{"compound": "Mn4VPtC2", "space_group": "Immm", "method": "HSE", "computed band gap [eV]": 0.00}
{"compound": "SrFeSb2O6", "space_group": "No. 146", "method": "HSE12s", "computed band gap [eV]": 1.71}
{"compound": "In2Al2As3Sb", "space_group": "No. 160", "system": "fixed In2Al2P3Sb cell", "method": "GGA-PBEsol", "computed band gap [eV]": 0.00}
{"compound": "1T-PtS2", "space_group": "P-3m1", "system": "+3.38% shear strain between [1-100] and [0001]", "method": "LDA", "remark": "doubtful: it relaxed to a cell whose proportions differ from the given one's by over 8%", "computed band gap [eV]": 0.00, "measured": "unstrained PtS2 (P-3m1): band gap = 0.7 eV (powder, quoted from Hulliger)"}
{"compound": "Zn3Al3Si2TaO14", "space_group": "P321", "method": "r2SCANh", "computed band gap [eV]": 4.87}
{"compound": "Mn2FePtNi4Pd4", "space_group": "P1", "method": "GGA-PBEsol", "computed band gap [eV]": 0.00}
{"compound": "RuNi2Cu3", "space_group": "No. 6", "system": "+2% isotropic strain within the (010) plane", "method": "HSE", "computed band gap [eV]": 0.00}
{"compound": "ordered Zn0.5Cd0.5Te", "space_group": "No. 115", "system": "-1.5% axial strain in the [110] direction", "method": "LDA", "computed band gap [eV]": 0.57}